Computed values

According to vdW-DF-cx, the (110) surface plane of Sb2OS2 [Cmc21] (14.8 Å slab) (remark: doubtful: it includes the strain energy of another functional's geometry) has a surface formation energy of 0.77 J m-2. At the r2SCAN level, a (110) film of Nb8Pt (about 14 Å thick) shows an electron work function of 4.58 eV. According to r2SCAN, a tellurium atom occupying a silver lattice site (Te(Ag)) in orthorhombic AgCNS (1 of 8 replaced) has a total spin magnetic moment of the cell of 1 μ_B and a largest local magnetic moment (spin contribution) of 0.168 μ_B. At the HSE06 level, a free-standing 2D crystal of MgSnO2 [Pmm2] (1 monolayer) (remark: doubtful) shows an electron affinity of 1.79 eV. At the HSE06 level, Sn substituting for V in MnBiVO5 [P-1] (1 in 4) shows a calculated width of the largest electronic gap close to EF of 2.534 eV, a calculated ε(lowest unoccupied) − ε(highest occupied) of 2.534 eV, a total spin magnetic moment of the cell of 1 μ_B and a largest local magnetic moment (spin contribution) of 4.377 μ_B. Experiment gives undoped MnBiVO5 (P-1) a band gap of 1.8 eV (powder, diffuse reflectance). According to r2SCAN+D3(BJ)+SOC, a calcium atom occupying a gold lattice site (Ca(Au)) in auricupride (AuCu3) (1 of 8 replaced) has an energy of substitution of 1.18 eV. At the HSE06 level, the (11-20) surface plane of ordered In0.5Ga0.5F3 [R-3] (12.9 Å slab) shows an electron affinity of 6.01 eV. According to PBEsol, the (10-11) surface plane of Mn3Ge2 [R-3m] (4.2 Å slab) (remark: doubtful: the cells may be in different spin or electronic states, so their differences needn't come from the stated change) has a magnetic moment per atom of 0.01 μB per atom.